{"compound": "orthorhombic Li2PbSiO4", "space_group": "Pmn2_1", "method": "r2SCAN meta-GGA", "high-frequency dielectric constant ε_∞ (r2SCAN)": 3.82}
{"compound": "Li5NBr2", "space_group": "Immm", "method": "r2SCAN meta-GGA", "V/N [Å^3/atom]": 17}
{"compound": "triclinic Nd3Gd(BO3)4", "space_group": "P1", "method": "r2SCAN meta-GGA", "remark": "4f moments left out; the magnetic order is undecided", "maximum local magnetic moment [μ_B]": 6.87, "μ_0M_s [T]": 0.34, "energy change from FM to the most stable non-FM ordering [meV per magnetic atom]": 0.0}
{"compound": "trigonal strontium aluminum tin hydride SrAlSnH", "space_group": "P3m1", "method": "r2SCAN+rVV10", "net magnetic moment μ [μB/atom]": 0.0}
{"compound": "triclinic barium beryllium aluminum iodide BaBeAlI7", "space_group": "P1", "method": "r2SCAN meta-GGA", "formation energy [eV atom⁻¹]": -1.1}
{"compound": "orthorhombic cesium yttrium zinc telluride CsYZnTe3", "space_group": "Cmcm", "method": "r2SCAN meta-GGA", "V/N [Å^3/atom]": 37, "experimental value": "volume 35.46 Å³/atom (153 K, diffraction)"}
{"compound": "hexagonal calcium gallium iodide Ca2Ga2I", "space_group": "P6_3/mmc", "method": "r2SCAN+rVV10", "spin polarization of the current (negative for minority spin) [%]": 0.0, "rms group velocity of electrons at the Fermi energy [10⁵ m/s]": 4.44, "minimum plasma frequency over all directions [eV]": 0.63, "product of bulk resistivity and electron mean free path [10⁻¹⁶ Ω m²]": 49.4, "ρ × λ (best axis) [10⁻¹⁶ Ω m²]": 33.9, "ρλ figure of merit along the least favorable axis [10⁻¹⁶ Ω m²]": 544.8}
{"compound": "L-SbOF", "space_group": "Pnma", "method": "HSE06, on the structure from r2SCAN, of the electrons alone, at long wavelengths", "HSE06 birefringence": 0.307, "n_HSE06": 1.885}
{"compound": "TlF-I", "space_group": "P4/nmm", "method": "rev-vdW-DF2", "net magnetic moment μ [μB/atom]": 0.0}
{"compound": "rhombohedral ordered Rb1.5Li1.5As", "space_group": "R-3m", "method": "r2SCAN+rVV10", "mass density [g/cm³]": 2.91, "cohesive energy [eV atom⁻¹]": 2.29}
{"compound": "rhombohedral manganese palladium bismuth antimonide Mn2Pd4BiSb", "space_group": "R-3m", "method": "DFT (PBE)", "net magnetic moment μ [μB/atom]": 1.1}
{"compound": "tetragonal La2Ru4BP3", "space_group": "P4mm", "method": "r2SCAN meta-GGA", "mass density [g/cm³]": 7.59, "energy above the convex hull of competing phases [meV/atom]": 4, "cohesive energy [eV atom⁻¹]": 5.96, "Fermi-level density of states [per eV per atom]": 0.54}